{"formula": "actinium trihydride", "sg": "P63/m, hexagonal", "xc": "r²SCAN", "net spin moment [μ_B/atom]": 0.00}
{"formula": "LiSr4B3N6", "sg": "Im-3m, cubic", "xc": "r²SCAN+rVV10", "electron effective mass m* [m_0]": 0.40}
{"formula": "Hg2GeSe4", "sg": "I-42m, tetragonal", "xc": "r²SCAN+rVV10", "electron effective mass m* [m_0]": 0.13}
{"formula": "Ba2DySbO6", "sg": "Fm-3m", "measured": "band gap 4.52 eV (UV-Vis reflectance)", "xc": "PBEsol", "remark": "4f levels left out", "computed direct band gap [eV]": 3.86}
{"formula": "ordered Cs0.5Rb0.25K0.25I", "sg": "Pmm2, orthorhombic", "xc": "r²SCAN+rVV10", "formation enthalpy [eV atom⁻¹]": -1.73}
{"formula": "lithium hexachloroniobate", "sg": "R-3, rhombohedral", "xc": "HSE06", "computed energy band gap [eV]": 3.13}
{"formula": "hafnium oxysulfide", "sg": "P4/nmm, tetragonal", "xc": "r²SCAN+rVV10", "electron effective mass m* [m_0]": 0.39}
{"formula": "InGa2AsP2", "sg": "Cm", "xc": "r²SCAN+rVV10", "net spin moment [μ_B/atom]": 0.00}
{"formula": "TaSb", "sg": "P-6m2, hexagonal", "xc": "r²SCAN+rVV10", "net spin moment [μ_B/atom]": 0.00}
{"formula": "CaCdF4", "sg": "R-3m, rhombohedral", "xc": "HSE06", "computed direct band gap [eV]": 6.48}
{"formula": "ordered K0.5Li0.5AlSb", "sg": "P3m1, trigonal", "xc": "r²SCAN", "electron effective mass m* [m_0]": 0.35}
{"formula": "NaLiTe", "sg": "P63mc, hexagonal", "xc": "at 0 K, r²SCAN", "max. clamped EO coefficient rij [pm/V]": 7.70, "largest n³r at constant strain [pm/V]": 87.5, "clamped (n³r/ε)_max with ε along the field [pm/V]": 5.39}
{"formula": "tetragonal bismuth chloride oxide", "sg": "P4/nmm, tetragonal", "measured": "smallest direct gap 3.5 eV (298 K, optical absorption)", "xc": "HSE06", "computed direct band gap [eV]": 4.08}
{"formula": "osmium diselenide", "sg": "Pnnm, orthorhombic", "xc": "r²SCAN+rVV10", "ω_max(Γ) without LO-TO splitting [1/cm]": 309}
{"formula": "Na3VPt4", "sg": "I-43m, cubic", "xc": "PBE", "net spin moment [μ_B/atom]": 0.00}
{"formula": "KNa2Ni2N2", "sg": "Immm", "xc": "r²SCAN+rVV10", "computed energy band gap [eV]": 0.00}
{"formula": "NaSbBr4", "sg": "Pnna, orthorhombic", "xc": "r²SCAN+rVV10", "volume [A^3/atom]": 31.6}
{"formula": "potassium rhodanide", "sg": "Pm, monoclinic", "xc": "r²SCAN", "net spin moment [μ_B/atom]": 0.00}
{"formula": "double perovskite Ba2LuBiO6", "xc": "DD-r²SCANH with spin-orbit coupling", "computed energy band gap [eV]": 4.45}
{"formula": "LaTc2P2", "sg": "I4/mmm, tetragonal", "xc": "r²SCAN", "volume [A^3/atom]": 17.8}
{"formula": "RbAgSb2Te4", "sg": "R-3m", "xc": "r²SCAN+rVV10", "formation enthalpy [eV atom⁻¹]": -0.34}
{"formula": "ordered Hf1.5Zr0.5SnC", "sg": "P3m1, trigonal", "xc": "r²SCAN", "solar absorptivity of a planar surface [%]": 46, "localized surface plasmon resonance quality factor −ε1/ε2 at 450 nm": 0.00, "spectral reflectance at 450 nm [%]": 49, "polarization-dependent reflectance difference (450 nm) [points]": 2}
{"formula": "Cs2Pt", "sg": "P4/nmm", "xc": "r²SCAN+rVV10", "ρ [g/cm^3]": 6.50, "cohesive energy per atom [eV atom⁻¹]": 2.63}
{"formula": "GeSbAsSe4", "sg": "R3m", "xc": "r²SCAN+rVV10, averaged at 300 K", "direction-averaged hole mass [m_0]": 0.33}
{"formula": "tetragonal TlSe", "sg": "I4/mcm", "measured": "electronic permittivity 12", "xc": "r²SCAN", "high-frequency dielectric constant": 10.74}
{"formula": "Nb2B2C", "sg": "P63/mmc, hexagonal", "xc": "r²SCAN+rVV10", "formation enthalpy [eV atom⁻¹]": -0.69}
{"formula": "In3VSe4", "sg": "I-43m, cubic", "xc": "r²SCAN", "net spin moment [μ_B/atom]": 0.00}
{"formula": "Mg2SnS4", "sg": "I-4", "measured": "Mg2SnS4 (orthorhombic, Pnma): density 3.237 g/cm³ (single crystal, calculated from X-ray cell)", "xc": "r²SCAN", "ρ [g/cm^3]": 2.82, "decomposition energy (negative if stable) [meV per atom]": 70}
{"formula": "RhAsO", "sg": "Pmn21", "xc": "PBE", "volume [A^3/atom]": 14.1}
{"formula": "scandium oxyiodide", "sg": "C2/m, monoclinic", "xc": "r²SCAN+D4", "total (electronic + ionic) dielectric constant": 16.6}
{"formula": "PaSiTe", "sg": "I4/mmm, tetragonal", "xc": "r²SCAN+rVV10", "formation enthalpy [eV atom⁻¹]": -0.79}
{"formula": "LiAlH", "sg": "P4/mmm, tetragonal", "xc": "r²SCAN+rVV10", "net spin moment [μ_B/atom]": 0.00}